{"formula": "monoclinic AgIn2Ga3S4Se4", "sg": "P2, no. 3", "xc": "PET-OMat-S (machine-learned potential)", "volume [Å³ per atom]": 25.9}
{"formula": "antiperovskite Mg3NSb", "xc": "DFT-LDA", "volume [Å³ per atom]": 15.8}
{"formula": "CsPbInCl6", "sg": "P312", "xc": "MACE-MPA-0 (machine-learned potential)", "volume [Å³ per atom]": 39.7}
{"formula": "orthorhombic ZnCd3Se2Te2", "sg": "Cmm2, no. 35", "xc": "PET-OMat-S (machine-learned potential)", "volume [Å³ per atom]": 31.3}
{"formula": "tetragonal B3N2As", "sg": "I-4m2, no. 119", "case": "+1.5% strain applied along the [110] axis", "xc": "DFT (PBEsol)", "volume [Å³ per atom]": 8.2}
{"formula": "cubic Au2ZnGe", "sg": "Fm-3m, no. 225", "xc": "r2SCAN meta-GGA", "volume [Å³ per atom]": 17.1}
{"formula": "monoclinic LaHTeSe", "sg": "Pm, no. 6", "xc": "MS1", "volume [Å³ per atom]": 27.9}
{"formula": "scheelite-type ScVO4", "sg": "I41/a", "case": "+1.5% biaxial strain in the (001) plane", "xc": "PET-OMat-S (machine-learned potential)", "volume [Å³ per atom]": 11.0, "measured": "unstrained ScVO4 (I41/amd): volume = 11.72 Å³/atom (diffraction)"}
{"formula": "monoclinic Sn5S4Te", "sg": "C2/m, no. 12", "xc": "HSEsol", "volume [Å³ per atom]": 25.1}
{"formula": "TaNb2S6H3", "sg": "Cm", "xc": "SCAN+rVV10", "volume [Å³ per atom]": 15.2}
{"formula": "hexagonal TaCoGe", "sg": "P6_3mc, no. 186", "xc": "DFT (PBEsol)", "volume [Å³ per atom]": 14.1}
{"formula": "cubic V3Al", "sg": "Pm-3n, no. 223", "case": "+1.5% strain applied along the [110] axis", "xc": "r2SCAN meta-GGA", "volume [Å³ per atom]": 13.7}
{"formula": "rhombohedral Li2MgZnH6", "sg": "R3, no. 146", "xc": "HISS", "volume [Å³ per atom]": 8.8}
{"formula": "trigonal SrMg2Sb2", "sg": "P-3m1, no. 164", "xc": "DFT (PBEsol)", "volume [Å³ per atom]": 29.7, "measured": "volume = 29.96 Å³/atom (diffraction)"}
{"formula": "orthorhombic AgCNS", "sg": "Pnnm, no. 58", "case": "-1.5% (001) biaxial strain", "xc": "r2SCAN meta-GGA", "volume [Å³ per atom]": 20.1, "measured": "unstrained AgCNS (Pnnm): volume = 20.16 Å³/atom (diffraction)"}
{"formula": "rhombohedral BaSrPtGa", "sg": "R3m, no. 160", "case": "pressurized to 2 GPa", "xc": "MS1", "volume [Å³ per atom]": 33.3}